First-principles data

ZnCoZr (#63)
functional: HSE06
calculated electronic band gap: 0.00 eV

hexagonal molybdenum ditelluride, +0.75% strain applied along the [1-100] axis
functional: r2SCAN+rVV10
cell volume per atom: 25.9 Å3/atom
expt.: unstrained MoTe2 (P63/mmc): volume = 24.96 Å³/atom (diffraction)

Mo4Pt3Rh (Cmm2)
functional: vdW-DF-cx
remark: doubtful: it includes the strain energy of another functional's geometry
enthalpy of formation: -0.34 eV/atom

ordered Sr0.5Ca0.5PdSi (#99)
functional: PBEsol
resistivity ρ at 300 K: 36.7 μΩ-cm

PdMg2 (#164)
functional: EAM (force field)
elastic modulus C11: 114.4 GPa
elastic modulus C12: 51.65 GPa
elastic modulus C13: 28.54 GPa
elastic modulus C33: 99.87 GPa
elastic modulus C44: 14.72 GPa

ordered Cu2CdSi0.5Ge0.5S4 (#6)
functional: HISS
calculated minimum direct energy gap: 2.648 eV

PbTi2Zr2As (#107)
functional: vdW-DF-C09
calculated electronic band gap: 0.00 eV

potassium tribromide (#166)
functional: HSE06
cell volume per atom: 48.2 Å3/atom

W2ZrTa3C3 (#156)
functional: optB86b-vdW
cell volume per atom: 13.8 Å3/atom

B5PAs3Sb (#160)
functional: PET-OMat-S+D3(BJ) (machine-learned potential)
K_0: 130 GPa

GaLiMg2S4 (#121)
functional: r²SCAN
remark: without LO-TO splitting
highest phonon wavenumber at q = 0 (without LO–TO splitting): 356 cm⁻¹

barium carbonate (#44)
functional: r²SCAN
cell volume per atom: 16.1 Å3/atom
expt.: BaCO3 (Pnma): volume = 15.22 Å³/atom (diffraction)

AuNb (#129)
functional: rev-vdW-DF2
cell volume per atom: 17.7 Å3/atom

HfCu2Br6 (#148)
functional: PBEsol
elastic modulus C44: 5.75 GPa
Poisson's ratio (Voigt–Reuss–Hill average): 0.293
v_L (polycrystal): 2.326 km/s
transverse wave speed c_T in a polycrystalline solid: 1.258 km/s
Debye temperature (elastic): 140.6 K

MnB4 (Pnnm)
functional: HSE06
remark: without LO-TO splitting
highest phonon wavenumber at q = 0 (without LO–TO splitting): 994 cm⁻¹

Sn8Si7C (#160)
functional: optB88-vdW
remark: doubtful: it includes the strain energy of another functional's geometry
enthalpy of formation: 0.36 eV/atom